Calculated properties

1. orthorhombic AlC4Hf2Nb in Pmmm, no. 47: PBEsol compression modulus 244 GPa
2. rhombohedral BaBiCaO6Ta in R3, no. 146: SOGGA11-X calculated energy band gap 6.05 eV
3. tetragonal Au3LiLu4 in P4/mmm, no. 123: PET-OMat-S (machine-learned potential) (remark: without LO-TO splitting) highest Γ-point phonon frequency 332 1/cm
4. B7NP6 in R3: PBEsol V/N 10.6 Å³ per atom
5. rhombohedral CGaTi2 in R3m, no. 160: PBEsol θD from elastic constants 622.4 K
6. tetragonal Al4PtSi in P4/mmm, no. 123: AM05 D(E) averaged from about 0.2 eV below to about 0.2 eV above EF 0.270 states/eV per atom
7. VW2CN2 in C2, at 15 GPa: PET-OMAD-S (machine-learned potential) V/N 9.3 Å³ per atom
8. monoclinic As2Hg3In3PSe3 in Cm, no. 8: PET-OMat-S (machine-learned potential) compression modulus 45 GPa
9. rhombohedral C2Hf2Ta in R-3m, no. 166: PET-OMAD-S (machine-learned potential) E_f -0.78 eV per atom
10. orthorhombic Co3NiV2 in Cmmm, no. 65: r2SCAN+rVV10 E_f -0.05 eV per atom
11. CaPtLi2 in P4/mmm, on the lattice of CaPtAu2: PBEsol (remark: doubtful) avg. Fermi velocity vF 5.195 10⁵ m/s
12. orthorhombic AsAu in Cmcm, no. 63: BEEF-vdW (remark: without LO-TO splitting) highest Γ-point phonon frequency 158 1/cm
13. rhombohedral Br6Li2SbTl in R-3, no. 148: PBEsol elastic constant C13 8.54 GPa, elastic constant C33 21.36 GPa, elastic constant C44 6.49 GPa, νH 0.276, longitudinal sound speed in the polycrystalline material 2.431 km s⁻¹, aggregate shear-wave velocity VS 1.352 km s⁻¹
14. 4H-S2Sn, biaxial ε∥ = -1%, (0001) plane: r2SCAN+D3(BJ) calculated energy band gap 1.67 eV [observed: unstrained S2Sn (4-layer polytype, P63mc): band gap = 2.22 eV (optical absorption)]
15. hexagonal Al3CuIr2Y3 in P-62m, no. 189, same cell size and shape as Y3Ni2CuAl3: PBEsol D(E) averaged from about 0.2 eV below to about 0.2 eV above EF 0.511 states/eV per atom
16. tetragonal Ga5IrTi in P4/mmm, no. 123: HSE06 D(E) averaged from about 0.2 eV below to about 0.2 eV above EF 0.345 states/eV per atom